Task: estimate the PET-MAD-S 1.6 (machine-learned potential) result for tetragonal magnesium copper selenide MgCu2Se2 (space group P-4m2).
Answer: lowest optical phonon frequency at Γ (imaginary shown as negative) 71.72 cm-1

Task: estimate the GGA-PBEsol result for LaGdCuO4 (space group Cmcm).
Answer: calculated band gap 0.00 eV
In the lab, LaGdCuO4 (I4/mmm) shows an optical gap of 1.8 eV (single crystal, in the basal plane, 290 K, charge-transfer exciton absorption peak energy, reflectivity).

Q: What does GGA-PBEsol give for rhombohedral C1 N1 Nb2 (space group R-3m)?
A: The near-Fermi-level density of states (DOS, window half-width ≈ 0.4 eV) is 0.326 states/eV per atom and the energy per atom referenced to the Imma atomic arrangement is -13.07 meV atom⁻¹.

Task: estimate the GGA-PBE result for monoclinic hafnium niobium silicide HfNb3Si4 (space group Pm) (uniaxially strained by -1.2% along [100]).
Answer: unit cell dimension a 5.039 Å, lattice constant b 3.781 Å, lattice parameter c 6.658 Å, density ρ 7.456 g/cc, mean distance to the closest neighbouring atom 2.523 Å and minimum first-shell coordination distance d_min of Hf 2.626 Å

Q: What does r2SCAN meta-GGA give for monoclinic lead cadmium selenide Pb3CdSe4 (space group C2/m) (+3% equibiaxial strain in (100)) (remark: doubtful)?
A: The harmonic average of the effective mass of holes over crystal directions is 0.293 mₑ.

Q: What does GGA-PBEsol give for LaRuFe2O6 (space group R3)?
A: The density ρ is 6.597 g/cc, the mean distance to the closest neighbouring atom is 1.991 Å, the unit cell dimension a is 5.283 Å, the lattice parameter c is 13.99 Å and the La-site bond length averaged over the 6 nearest neighbours is 2.483 Å.

Task: estimate the PBE+D3 result for orthorhombic As1 Ga1 In2 Sb2 (space group Imm2) (uniaxially strained by +0.75% along [010]).
Answer: calculated band gap 0.00 eV

Task: estimate the GGA-PBE result for rhombohedral Al1 In1 Lu1 O6 Sc1 (space group R3).
Answer: calculated band gap 3.67 eV

Task: estimate the PET-MAD-S 1.6 (machine-learned potential) result for K2NaAlF6 (space group Fm-3m) (-0.75% biaxial strain in the (111) plane).
Answer: mean atomic volume 13.1 Å3/atom
When unstrained K2NaAlF6 (Fm-3m) is measured, the volume is 13.36 Å³/atom (diffraction).

Task: estimate the GGA-PBE result for monoclinic ordered LiPTe1.5S1.5 (space group Cm).
Answer: formation energy per atom -0.34 eV atom⁻¹

Q: What does GGA-PBE give for trigonal ordered Mg0.5Zn0.5O (space group P3m1) (P3m1 ordering, 33% unlike pairs)?
A: The relative energy vs. the P3m1 ordering with 17% heteroatomic pairs is -2.943 meV atom⁻¹.

Q: What does r2SCAN meta-GGA give for cubic perovskite BaZrO3?
A: The mean atomic volume is 14.9 Å3/atom.
Experiment gives it a volume of 14.73 Å³/atom (diffraction).